{"formula": "Mo1 Se1 Te1", "sg": "P-6m2, No. 187", "xc": "PBE+D3(BJ)", "atomic volume [A^3/atom]": 21.8}
{"formula": "intermetallic Sr3Ca3Au2Hg2", "sg": "Amm2, No. 38", "case": "+2% (001) biaxial strain", "xc": "PET-OMAD-S (machine-learned potential)", "atomic volume [A^3/atom]": 30.9}
{"formula": "intermetallic TiFe", "sg": "Pm-3m, No. 221", "xc": "PET-OMat-S (machine-learned potential)", "atomic volume [A^3/atom]": 12.9, "lab value": "volume 13.18 Å³/atom (diffraction)"}
{"formula": "intermetallic Cu2AuIn", "sg": "F-43m, No. 216", "case": "at p = 4 GPa", "xc": "GGA-PBEsol", "atomic volume [A^3/atom]": 14.9}
{"formula": "rock salt lanthanum antimonide", "xc": "GGA-PBEsol", "atomic volume [A^3/atom]": 33.5, "lab value": "volume 34.17 Å³/atom (diffraction)"}
{"formula": "As1 Ta1 Te4", "sg": "Cmmm, No. 65", "case": "at p = 1 GPa", "xc": "GGA-PBE", "atomic volume [A^3/atom]": 30.6}
{"formula": "GaP (gallium phosphide)", "xc": "GGA-PBEsol", "atomic volume [A^3/atom]": 20.1, "lab value": "volume 20.24 Å³/atom (diffraction)"}
{"formula": "BaSrHfZrO6", "sg": "P2/m", "xc": "RPBE", "atomic volume [A^3/atom]": 15.0}
{"formula": "As5 In8 P3", "sg": "Amm2, No. 38", "case": "ordered, space group Amm2, 42% unlike pairs", "xc": "r²SCAN", "atomic volume [A^3/atom]": 27.4}
{"formula": "Cd1 Ge2 O7 Sn1", "sg": "C2, No. 5", "case": "-0.8% (001) biaxial strain", "xc": "MACE-MPA-0+D3(BJ) (machine-learned potential)", "atomic volume [A^3/atom]": 13.0}
{"formula": "InSb (indium antimonide)", "xc": "PBE+D3", "atomic volume [A^3/atom]": 35.2, "lab value": "volume 33.85 Å³/atom (diffraction)"}
{"formula": "Bi1 Ge1 Pd2", "sg": "Cm, No. 8", "xc": "GGA-PBE", "atomic volume [A^3/atom]": 19.5}
{"formula": "ScAlN2", "sg": "C2/m", "xc": "GGA-PBEsol", "atomic volume [A^3/atom]": 11.5}
{"formula": "CdI2-type iridium ditelluride", "case": "-0.75% (11-20) biaxial strain", "xc": "r2SCAN+D3(BJ)", "atomic volume [A^3/atom]": 24.0, "lab value": "unstrained IrTe2 (C2): volume 23.77 Å³/atom (100 K, diffraction)"}
{"formula": "Ge1 Pt2 Si1 Ti2", "sg": "P-4m2, No. 115", "case": "+0.75% (001) biaxial strain", "xc": "PET-OMat-S (machine-learned potential)", "atomic volume [A^3/atom]": 17.6}
{"formula": "Fe (iron)", "sg": "Fm-3m, No. 225", "xc": "GGA-PBE", "remark": "doubtful", "atomic volume [A^3/atom]": 10.3, "lab value": "volume 11.58 Å³/atom (diffraction)"}
{"formula": "rock salt indium arsenide", "xc": "PW91", "atomic volume [A^3/atom]": 24.0, "lab value": "InAs (F-43m): volume 27.79 Å³/atom (diffraction)"}
{"formula": "Hf1 S2 Se2 Sn1", "sg": "Pm, No. 6", "case": "+1.6% (100) biaxial strain", "xc": "vdW-DF", "atomic volume [A^3/atom]": 28.1}
{"formula": "gallium aluminum arsenide GaAl2As3", "sg": "P3m1, No. 156", "xc": "GGA-PBEsol", "atomic volume [A^3/atom]": 22.9}
{"formula": "tantalum carbide Ta5C6", "sg": "P63/mcm, No. 193", "xc": "GGA-PBE", "atomic volume [A^3/atom]": 12.0}
{"formula": "intermetallic PtCu2Al6", "sg": "I4/mmm, No. 139", "case": "at p = 3 GPa", "xc": "LDA", "atomic volume [A^3/atom]": 15.5}
{"formula": "Ge5 Si4 Sn1", "sg": "I-4m2, No. 119", "case": "uniaxial strain ε = +1% along [110]", "xc": "LDA", "atomic volume [A^3/atom]": 21.9}
{"formula": "rock salt vanadium monoxide", "sg": "Fm-3m, No. 225", "xc": "LDA", "atomic volume [A^3/atom]": 8.6, "lab value": "volume 8.57 Å³/atom (diffraction)"}
{"formula": "molybdenum nickel silicide MoNiSi", "sg": "F-43m, No. 216", "xc": "GGA-PBEsol", "atomic volume [A^3/atom]": 14.2}
{"formula": "K2NiF4-type Sr2ZrO4", "xc": "SevenNet-0 (machine-learned potential)", "atomic volume [A^3/atom]": 16.0}
{"formula": "wurtzite aluminum arsenide", "case": "-2% (10-10) biaxial strain", "xc": "GFN1-xTB (tight binding)", "atomic volume [A^3/atom]": 21.2, "lab value": "unstrained AlAs (F-43m): volume 22.67 Å³/atom (diffraction)"}
{"formula": "PtSi", "sg": "P213", "xc": "GGA-PBEsol", "atomic volume [A^3/atom]": 14.8, "lab value": "PtSi (Pnma): volume 14.79 Å³/atom (diffraction)"}
{"formula": "Ge2 Se2 Sn1 Te1", "sg": "Immm, No. 71", "xc": "GGA-PBE", "atomic volume [A^3/atom]": 26.1}
{"formula": "intermetallic HfMn6Sn6", "sg": "P6/mmm, No. 191", "xc": "GGA-PBE", "atomic volume [A^3/atom]": 17.4}
{"formula": "AlN (aluminum nitride)", "sg": "P-6m2, No. 187", "xc": "GGA-PBEsol", "atomic volume [A^3/atom]": 8.8, "lab value": "AlN (P63mc): volume 10.43 Å³/atom (diffraction)"}
{"formula": "B20 cobalt monosilicide", "case": "-4.5% (001) biaxial strain", "xc": "PET-OMat-S+D3(BJ) (machine-learned potential)", "atomic volume [A^3/atom]": 10.0}
{"formula": "TiAl (titanium aluminide)", "sg": "P-6m2, No. 187", "case": "-1% (0001) biaxial strain", "xc": "MACE-MPA-0 (machine-learned potential)", "atomic volume [A^3/atom]": 16.2}